Computed values

## MgSeO4 (space group Cmcm)
PBEsol results
elastic Debye temperature θ$_D$: 477.7 K

## TaW$_2$MoN$_4$ (space group P3m1), ε$_{biax}$ = -1.2% in the (0001) plane
r2SCAN results
density of states within about 0.2 eV of the Fermi energy: 0.666 states/eV per atom

## Mg$_2$Cd$_4$ZnSe$_7$ (space group R3m)
PET-OMAD-S (machine-learned potential) results
mean atomic volume: 27 Å^3/atom

## NiCuAl$_2$ (space group P4/mmm), ε$_{biax}$ = +1% in the (001) plane
PBE results
remark: without LO-TO splitting
highest Γ-point phonon frequency: 350 1/cm

## γ-CuBr (space group F-43m), +2% biaxial strain in the (001) plane
rev-vdW-DF2 results
calculated band gap: 0.2 eV
experimental value: unstrained CuBr (F-43m): band gap 3.08 eV (direct)

## KBi$_4$O$_6$I (space group P6/mmm)
r2SCAN results
mean atomic volume: 26 Å^3/atom

## In2CO (space group P-6m2)
PBE results
formation energy per atom: -0.1 eV/atom

## RuNbO4 (space group P21/c)
SevenNet-0 (machine-learned potential) results
compression modulus: 234 GPa

## CrW$_2$CN$_2$ (space group Amm2), +1% strain applied along the [100] axis
PET-OMat-S (machine-learned potential) results
mean atomic volume: 10 Å^3/atom

## Lu$_2$CoAl$_3$ (space group P6$_3$/mmc)
PBE results
mean atomic volume: 18 Å^3/atom

## ordered W$_{0.25}$Mo$_{0.75}$S$_2$ (space group Imm2)
PBEsol results
remark: doubtful: it includes the strain energy of another functional's geometry
formation energy per atom: -1.0 eV/atom

## Mg2FeIrO6 (space group P21/c)
r2SCAN results
magnetic moment: 0.3 μB/atom

## Fe$_6$PtNi (space group P4/mmm)
PET-OMat-S (machine-learned potential) results
remark: doubtful: it relaxed to a cell whose proportions differ from the given one's by over 8%; without LO-TO splitting
highest Γ-point phonon frequency: 289 1/cm

## RuRhAl (space group I4mm)
PBEsol results
remark: doubtful: it includes the strain energy of another functional's geometry
formation energy per atom: -0.4 eV/atom

## TaVS$_5$ (space group Pm), at 6 GPa
r2SCAN results
density of states within about 0.2 eV of the Fermi energy: 0.338 states/eV per atom

## GeBi4Te7 (space group P-3m1), at 3 GPa
HSE06@PBE results
remark: doubtful: the step to a band edge, which was taken from another method's bands, may not hold here
calculated band gap: 0.5 eV
experimental value: GeBi4Te7 (layered, alternating Bi2Te3 quintuple and GeBi2Te4 septuple layers, PbBi4Te7 type, P-3m1) at ambient pressure: band gap 0.17 eV (single crystal, 23 K, ARPES)